Computed values

formula; space group; system; method; remark; result; measured
FeMnSr2O6; P4/mmm; neutral O vacancy defect (VO) (next to 1 Fe and 1 Mn), 40-atom supercell, elemental reference states; OFR2; doubtful: it includes the strain energy of another functional's geometry; defect formation energy 2.0 eV; -
ordered Hf0.5Ti1.5C; P63/mmc; neutral Ti-on-Hf antisite defect (TiHf), cell size N_atoms = 48; HSE; -; density of states within about 0.4 eV of the Fermi energy 0.411 states/eV per atom; -
Pt2VMoSe8; P2; -; MN15-L; doubtful; "reflectance at 589 nm 41.65 %; optical constant n at 589 nm 3.678; extinction coefficient at 589 nm 1.825; optical constant n at 193 nm 1.689; extinction coefficient at 193 nm 1.506"; -
Sr4Zn8SnGeSi6; I-42m; -; r²SCAN; -; "density of states within about 0.4 eV of the Fermi energy 0.170 states/eV per atom; alloy formation enthalpy from the P-4m2 parent compounds Sr2Zn4GeSi3 and Sr2Zn4SnSi3 1.193 meV per atom"; -
(100) Rh2EuGe2 surface; I4/mmm; t_film = 6.2 Å; GGA-PBEsol; -; magnetic moment per atom 1.4 μB per atom; -
(10-10) Ag5Pt surface; P-62m; t_film = 17.0 Å; BEEF-vdW; doubtful: it includes the strain energy of another functional's geometry; surface energy 0.9 J/m^2; -
GaAl3IrCo3; Pmmm; -; GGA-PBEsol; -; "alloy formation enthalpy from the Pmmm parent compounds Co3IrAl4 and Co3IrGa4 -17.48 meV per atom; Voigt-Reuss-Hill Poisson ratio ν_VRH 0.274; longitudinal sound speed in the polycrystalline material 6.250 km/s; polycrystalline transverse sound velocity 3.489 km/s; Θ_D (elastic) 506.4 K"; -
ε-InSe; P-6m2; Ni substituting for In (site 2 of 2), 1 in 16; r²SCAN+D3(BJ); -; "calculated largest gap near E_F 0.206 eV; calculated energy gap between occupied and unoccupied states 0.000 eV"; undoped InSe (P-6m2): band gap 1.31 eV (4 K, near-band-edge photoluminescence peak)
stannite CdCu2SiTe4; -; Sb-for-Cd substitution (SbCd), site fraction 1/4; HSE; -; calculated energy gap between occupied and unoccupied states 0.000 eV; -
(110) La2MgO4 surface; Cmce; t_film = 10.0 Å; LAK; -; E_vac − E_CBM 1.5 eV; -
FeHfB4; Cmmm; Ga-for-B substitution (GaB) (site 2 of 3), site fraction 1/16; DFT-LDA; -; density of states within about 0.4 eV of the Fermi energy 0.382 states/eV per atom; -
Sc2AlN3; C2/m; -; r²SCAN; -; volume 10 Å^3/atom; -
(100) Zn5Au2Co surface; I4/mmm; t_film = 5.9 Å; HSEsol; -; work function φ 4.6 eV; -
RbSnCl2I; P-1; -; HSE; -; "calculated largest gap near E_F 2.681 eV; calculated energy gap between occupied and unoccupied states 2.681 eV"; -
AlFeMnMo; F-43m; -; GGA-PBEsol; -; "C44 129.3 GPa; Voigt-Reuss-Hill Poisson ratio ν_VRH 0.282; longitudinal sound speed in the polycrystalline material 7.269 km/s; polycrystalline transverse sound velocity 4.007 km/s; Θ_D (elastic) 577.2 K"; -
Sr2Cu4SnGe3; P-4m2; neutral Cu vacancy (site 2 of 3), 30-atom cell, from the pure elements; HSE; doubtful: it includes the strain energy of another functional's geometry; defect formation energy 1.2 eV; -
Ga2AlLi3O6; C2/m; -; HSE; -; "calculated largest gap near E_F 6.428 eV; calculated energy gap between occupied and unoccupied states 6.428 eV"; -
RuNb2; Fmmm; -; vdW-DF3-opt2; doubtful: the average over energy may be far from the value at the Fermi level itself, and can even change the other way; density of states within about 0.4 eV of the Fermi energy 0.903 states/eV per atom; -
(010) ordered Sn0.4Ge0.6Te surface; Cm; t_film = 6.4 Å; r²SCAN; -; ionization potential 4.7 eV; -
HfMgN2; P3m1; -; N12-SX; -; calculated band-gap energy 3.6 eV; -
(100) ordered Si1.5Ge0.5C surface; Pmn21; t_film = 9.3 Å; r²SCAN; -; ionization potential 5.1 eV; -
Ga8Al2AsPSb8; Cm; -; MS-PBEl; -; density of states within about 0.4 eV of the Fermi energy 0.044 states/eV per atom; -
Co2ZnSi; Fm-3m; -; r²SCAN; doubtful: the average over energy may be far from the value at the Fermi level itself, and can even change the other way; density of states within about 0.2 eV of the Fermi energy 0.595 states/eV per atom; -
Zn2MgSrF8; Cmmm; -; vdW-DF; -; calculated band-gap energy 5.3 eV; -
La3Pt4ZnCd3; Cm; -; GGA-PBEsol; -; "density of states within about 0.4 eV of the Fermi energy 0.537 states/eV per atom; alloy formation enthalpy from the Immm parent compounds La3Pt4Zn4 and La3Pt4Cd4 3.424 meV per atom"; -
(110) Zn2NbMg surface; P4/mmm; t_film = 4.1 Å; DFT-LDA; -; work function φ 3.8 eV; -
AuNa2Rb3Sb2; R-3m; -; MS-PBEl; -; average electron effective mass 0.21 m₀; -
H6AlO4Br; C2/c; S substituting for Br, 1 in 4; r²SCAN+D3(BJ); -; "calculated largest gap near E_F 3.425 eV; calculated energy gap between occupied and unoccupied states 1.264 eV"; -
ScSrP; P4/nmm; -; GGA-PBEsol; -; volume 27 Å^3/atom; -
MnCrTi2O8; Cm; -; HSE; -; volume 11 Å^3/atom; -
(0001) Co4Fe3Ge2 surface; P-3m1; t_film = 7.4 Å; PBEsol+DMFT; -; "largest long-lived d-shell local moment in the paramagnetic state 2.680 Bohr magnetons; max. instantaneous d moment 2.816 Bohr magnetons"; -
A15 AuV3; -; Ge-for-vanadium substitution (Ge_V), site fraction 1/24; PET-OMAD-S (machine-learned potential); -; substitution energy E_sub -0.1 eV; -